Calculated properties

FeCo3 (Pmmm) (+1% uniaxial strain along [010]) was studied in DFT (PBEsol), where its density of electronic states g(E) within roughly 0.2 eV on either side of the Fermi level equals 1.000 states/eV per atom, its average electron speed at the Fermi level equals 3.062 10⁵ m/s, its degree of spin polarisation around EF equals -56.05 %, its highest spin magnetic moment among all atomic sites equals 2.440 Bohr magnetons, its strain energy per atom equals 0.476 meV atom⁻¹ and its σ (uniaxial, tension positive) equals 1.488 GPa.
In the lab, AgGaO2 (3-layer polytype, R-3m) shows a highest zone-centre phonon of 674 cm⁻¹ (powder, Raman). Within DFT (PBE), 2H-AgGaO2 (P63/mmc) (remark: without LO-TO splitting) is found to have an ω_max(Γ) of 652 1/cm.